Computed values

LaYO3 (lanthanum yttrium oxide) [P3m1, #156], (0001)-plane biaxial strain: -1.2%
functional: rev-vdW-DF2
mean atomic volume: 14.8 Å³ per atom

B20 ruthenium monosilicide
functional: HSEsol
computed bandgap: 0.74 eV
measured: band gap = 0.31 eV (activated resistivity)

Mg3P2 (magnesium phosphide) [P-3m1, #164], (0001)-plane biaxial strain: +0.5%
functional: DFT-PBEsol
ε(0): 21.5

TiGeSiO6 [P2], -3.6% uniaxial strain along [001], other dimensions held
functional: mBJ
remark: doubtful
harmonic average of the effective mass of holes over crystal directions: 3.140 m_e

Sn3Ge3Si2 [P3m1, #156]
functional: DFT-PBE
mean atomic volume: 27.3 Å³ per atom

Pb3Ti2ZrO9 [P4/mmm, #123]
functional: revPBE
computed bandgap: 1.60 eV

TiBiFe2O6 [R3], +2% biaxial strain in the (0001) plane
functional: DFT-PBEsol
density of states within about 0.2 eV of the Fermi energy: 0.769 states/eV per atom
largest local magnetic moment (spin contribution): 3.551 μB
strain energy: 6.719 meV atom⁻¹
average of the two in-plane principal stresses (tension taken as positive): 4.963 GPa

zinc-blende CdS [F-43m], +1.5% uniaxial strain along [001]
functional: PBEsol+D3(BJ)
strain energy: 0.445 meV atom⁻¹
tension-positive uniaxial stress: 0.412 GPa